LiTlMnI₄ [No. 82]
functional: r2SCAN+U+rVV10
volume per atom: 38.0 Å³ per atom

CaMg8Ag4 [I4/mmm]
functional: r2SCAN
volume per atom: 21.0 Å³ per atom

C₄H₇N₈NaO₃ [No. 2]
functional: r2SCAN+rVV10
volume per atom: 9.4 Å³ per atom
experiment: volume 10.25 Å³/atom (298 K, diffraction)

Ba2Ti6O13 [C2/m]
functional: r2SCAN+U
volume per atom: 12.8 Å³ per atom

HfRh₄ [No. 87]
functional: r2SCAN
volume per atom: 14.9 Å³ per atom

Y₃Mg₇ [No. 12]
functional: r2SCAN
volume per atom: 25.6 Å³ per atom

NaCr₅S₈ [No. 8]
functional: r2SCAN
volume per atom: 18.2 Å³ per atom

ScCuGe [No. 62]
functional: r2SCAN
volume per atom: 16.2 Å³ per atom

SrCa₃Cu₂O₆ [No. 8]
functional: r2SCAN
volume per atom: 12.9 Å³ per atom

MoCrAl [No. 107]
functional: r2SCAN
volume per atom: 14.3 Å³ per atom

La4AgGa3 [P4/mmm]
functional: r2SCAN
volume per atom: 27.2 Å³ per atom

Sc₂CoCu [No. 225]
functional: r2SCAN
volume per atom: 16.3 Å³ per atom